compound; space group; system; functional; remark; result; experiment
Ga3Al4P6As; R3m; Pb incorporated on the Ga sublattice (next to 4 P), 1 out of 9; M11; doubtful; net spin moment of the cell 1 μB; -
Sc2AuAl3; P6_3/mmc; (10-10) facet, t_film = 9.3 Å; BEEF-vdW; -; work function 3.76 eV; -
Mn4AuC2As; P-6m2; (11-20) facet, t_film = 4.4 Å; DFT (PBEsol); -; theoretical band gap 0.00 eV; -
TlSbP2S6; P2_1; Se incorporated on the S sublattice (site 4 of 6), 1 out of 24; DFT-LDA; -; "theoretical widest gap near the Fermi level 1.861 eV; theoretical gap between filled and empty levels 1.861 eV"; undoped TlSbP2S6 (P21): band gap = 2.34 eV (powder, diffuse reflectance)